Simulation summary

Q: What does LDA give for a freestanding sheet of PbSe (biaxial strain ε_∥ = +1%)?
A: The wavenumber of the lowest-lying optical phonon at the Brillouin zone centre (negative if imaginary) is 11.82 1/cm.

Measurements on unstrained GaN (P63mc) find a highest zone-centre phonon of 692 cm⁻¹ (300 K, inelastic x-ray scattering).
Q: What does PET-OMAD-S+D3(BJ) (machine-learned potential) give for hexagonal GaN (ε_biax = +0.8% in the (10-10) plane) (remark: without LO-TO splitting)?
A: The maximum zone-center phonon frequency (no LO-TO splitting) is 676 1/cm.

Q: What does LDA give for InScO3 [C2/m] (remark: doubtful: it includes the strain energy of another functional's geometry)?
A: The formation enthalpy is -2.8 eV per atom.

Q: What does LDA give for Mo8N5 [No. 115] (remark: doubtful: it includes the strain energy of another functional's geometry)?
A: The formation enthalpy is -0.6 eV per atom.

Q: What does PBE give for Rb2Mn5As4 [No. 63]?
A: The maximum spin magnetic moment on a single atom is 3.830 μ_B.

Task: estimate the r2SCAN result for NiPtAg2Cu4 [No. 123] (ε_biax = +2.4% in the (001) plane).
Answer: calculated band gap 0.0 eV

As measured, BP (F-43m) has a shear modulus of 136 GPa, a Young's modulus of 324 GPa, a C11 of 315 GPa (zincblende), a C12 of 83 GPa (single crystal, picosecond interferometry at room temperature) and a C44 of 160 GPa (zincblende, 298 K, Brillouin scattering).
Q: What does LDA give for zinc-blende BP [F-43m]?
A: The Voigt–Reuss–Hill shear modulus is 171.9 GPa, the Hill-averaged Young's modulus is 387.3 GPa, the stiffness matrix element C11 is 359.9 GPa, the stiffness matrix element C12 is 79.25 GPa and the stiffness matrix element C44 is 196.9 GPa.

Q: What does PBE give for MnPtTe2 [No. 164]?
A: The unit cell dimension a is 4.311 Å, the unit cell dimension c is 5.541 Å, the mass density is 9.408 g/cm^3 and the average nearest-neighbour interatomic distance is 2.801 Å.

Task: estimate the WC result for Cs2SnI6 [No. 225] (remark: without LO-TO splitting).
Answer: maximum zone-center phonon frequency (no LO-TO splitting) 164 1/cm

Task: estimate the r2SCAN result for Re2AuGa [No. 123].
Answer: electronic DOS in a window of about ±0.2 eV centered on the Fermi energy 0.745 states/eV per atom and average band velocity magnitude at E_F 4.765 10⁵ m/s

Task: estimate the PBEsol result for CoRhAl2 [P4/mmm].
Answer: volume 12 Å3/atom

Q: What does PBE give for Li2AsPS6 [No. 8]?
A: The conduction-band effective mass is 2.37 m_0.

Task: estimate the LDA result for Sc3CoB2C2 [No. 44] (ε_biax = -1% in the (010) plane).
Answer: electronic DOS in a window of about ±0.2 eV centered on the Fermi energy 0.651 states/eV per atom

When unstrained HfPtSi (Pnma) is measured, the volume is 15.91 Å³/atom (diffraction).
Task: estimate the PET-OMat-S+D3(BJ) (machine-learned potential) result for HfPtSi [Pnma] (+3% uniaxial strain along [001]).
Answer: volume 16 Å3/atom

Q: What does r2SCAN give for Ir3Al [No. 164]?
A: The electronic DOS in a window of about ±0.4 eV centered on the Fermi energy is 0.677 states/eV per atom.

Q: What does PBE give for Hf2Ni2Sn [No. 127] (+1% [001] uniaxial strain)?
A: The volume is 17 Å3/atom.

Task: estimate the PBEsol result for CdZn2S3 [No. 186].
Answer: incompressibility 70 GPa

Task: estimate the optB88-vdW result for Ti2Pd3AlCl2 [No. 119].
Answer: electronic DOS in a window of about ±0.2 eV centered on the Fermi energy 0.634 states/eV per atom

Task: estimate the PET-OMat-S (machine-learned potential) result for NbMoRu6 [P4/mmm].
Answer: incompressibility 269 GPa

As measured, unstrained AgCrS2 (R3m) has an ordered moment of 2.66 μB (for Cr, 1.5 K, neutron powder diffraction).
Task: estimate the PBE result for AgCrS2 [No. 12] (ε_biax = +2.4% in the (001) plane).
Answer: maximum spin magnetic moment on a single atom 2.494 μ_B

Q: What does r2SCAN give for rock-salt GaSb?
A: The volume is 24 Å3/atom.

Q: What does r2SCAN give for HfSi3C2Ge2 [P3m1] (remark: doubtful: it includes the strain energy of another functional's geometry)?
A: The formation enthalpy is 0.1 eV per atom.

Q: What does PBE give for In3GaP4 [No. 8]?
A: The hole effective mass (harmonic mean over directions) is 0.153 m_0.

Task: estimate the PBE result for CoNi4Si10 [No. 166] (under 3 GPa).
Answer: volume 13 Å3/atom

Q: What does PET-MAD-S 1.6 (machine-learned potential) give for B11 TiAg [P4/nmm] (+0.75% uniaxial strain along [100]) (remark: without LO-TO splitting)?
A: The maximum zone-center phonon frequency (no LO-TO splitting) is 309 1/cm.

Task: estimate the LDA result for Al2PAs [No. 156].
Answer: calculated band gap 1.5 eV

Q: What does PET-MAD-S 1.6 (machine-learned potential) give for ThCr2Si2-type BaRh2As2 (+2% [100] uniaxial strain)?
A: The volume is 22 Å3/atom.

Q: What does HSE06 give for a sheet of GaTe?
A: The valence band maximum below the vacuum level is 5.4 eV.

Task: estimate the HSEsol result for a freestanding sheet of Sc2SeTe2.
Answer: calculated smallest direct gap 1.624 eV

Task: estimate the PBEsol result for YGa5N6 [No. 8].
Answer: mass density 5.848 g/cm^3, average nearest-neighbour interatomic distance 1.962 Å, unit cell dimension a 12.02 Å, unit cell dimension b 3.276 Å, unit cell dimension c 7.782 Å and conventional unit-cell parameter β 104.7 deg

Q: What does HSE06@PBE give for PbCdSe2 [No. 8] (at the lattice parameters of PbCdS2)?
A: The calculated smallest direct gap is 1.448 eV.

Q: What does PBEsol give for a sheet of Al2SeS (remark: doubtful)?
A: The valence band maximum below the vacuum level is 5.3 eV.